Calculated properties

At the GW (G₀W₀@r2SCAN) level, ZnAl2Te3Se (space group P1, triclinic) shows a calculated bandgap energy of 2.85 eV.

At the hybrid DFT (HSE06) level, Fr2TiS3 (space group Cmcm, orthorhombic) shows a calculated bandgap energy of 2.28 eV.

At the hybrid DFT (HSE06) level, CoVS2 (space group Pnma, orthorhombic) shows a calculated bandgap energy of 0.00 eV.

At the DFT (r2SCAN) level, AcRh2O6 (space group P-31m, trigonal) shows a calculated bandgap energy of 0.13 eV.

At the hybrid DFT (HSE06) level, SnVI4 (space group C2/m, monoclinic) shows a calculated bandgap energy of 2.57 eV.

According to r2SCAN+rVV10, KBiPo2 (space group R-3m, rhombohedral) has a calculated bandgap energy of 0.77 eV.

According to DFT (r2SCAN), Hf2NiAsP (space group P63/mmc, hexagonal) has a calculated bandgap energy of 0.00 eV.

According to hybrid DFT (HSE06), Ti2CuBi3 (space group P-4m2) has a calculated bandgap energy of 0.00 eV.

At the DFT (r2SCAN) level, Mg5Pd4In (space group P4/mmm) shows a calculated bandgap energy of 0.00 eV.

Measurements on Li2GeO3 (Cmc21) find an optical gap of 6.0 eV. According to hybrid DFT (HSE06), lithium metagermanate (space group C2/m, monoclinic) has a calculated bandgap energy of 6.42 eV.

According to DFT (r2SCAN), Y6GaP2S3 (space group C2/m, monoclinic) has a calculated bandgap energy of 0.00 eV.

According to r2SCAN+rVV10, C10H18Cl2O2 (space group P21, monoclinic) has a calculated bandgap energy of 5.21 eV.

At the DFT (r2SCAN) level, U5Re3C8 (space group P4/mbm, tetragonal) shows a calculated bandgap energy of 0.00 eV.

According to hybrid DFT (HSE06), CsLiTcI6 (space group P312, trigonal) has a calculated bandgap energy of 2.02 eV.

At the hybrid DFT (HSE06) level, Mg4SiS6 (space group Cc, monoclinic) shows a calculated bandgap energy of 3.81 eV.

According to hybrid DFT (HSE06), CsRbCo2Br8 (space group P-1, triclinic) has a calculated bandgap energy of 2.18 eV.

According to r2SCAN+rVV10, SiSF2 (space group Pnna, orthorhombic) has a calculated bandgap energy of 4.55 eV.

At the DFT (r2SCAN) level, Au4GaGe (space group P4/mmm, tetragonal) shows a calculated bandgap energy of 0.00 eV.

At the hybrid DFT (HSE06) level, BiNpO4(OH)2 (space group P-1, triclinic) shows a calculated bandgap energy of 2.45 eV.

According to hybrid DFT (HSE06), Ca3Cr3(PO4)4 (space group P-1, triclinic) has a calculated bandgap energy of 4.54 eV.

According to hybrid DFT (HSE06), TlBaPS4 (space group P21/m) has a calculated bandgap energy of 3.00 eV.

According to hybrid DFT (HSE06), Ag5VS4F2 (space group Amm2, orthorhombic) has a calculated bandgap energy of 1.11 eV.

According to r2SCAN+rVV10, Cs3HoEr2S6 (space group C2/m, monoclinic) (remark: 4f levels left out) has a calculated bandgap energy of 2.41 eV.

According to r2SCAN+rVV10, Tl3Nd2YTe6 (space group C2/m, monoclinic) (remark: 4f levels left out) has a calculated bandgap energy of 0.72 eV.

At the hybrid DFT (HSE06) level, Na2H2Te (space group C2/c, monoclinic) shows a calculated bandgap energy of 3.69 eV.

At the hybrid DFT (HSE06) level, BiFe6O2(PO4)6 (space group Pm, monoclinic) shows a calculated bandgap energy of 0.00 eV.

At the hybrid DFT (HSE06) level, Ra2Po3 (space group P-1, triclinic) shows a calculated bandgap energy of 1.08 eV.

At the hybrid DFT (HSE06) level, AgIn3As2Se2 (space group P-4m2, tetragonal) shows a calculated bandgap energy of 0.49 eV.

At the hybrid DFT (HSE06) level, titanium pyrophosphate (space group P21/c, monoclinic) shows a calculated bandgap energy of 4.64 eV.

At the hybrid DFT (HSE06) level, Pa2VO6 (space group Pnnm, orthorhombic) shows a calculated bandgap energy of 1.76 eV.

According to hybrid DFT (HSE06), GeIrSe (space group P21, monoclinic) has a calculated bandgap energy of 1.36 eV.

At the DFT (r2SCAN) level, Sr2Pd3Sn (space group R-3m, rhombohedral) shows a calculated bandgap energy of 0.00 eV.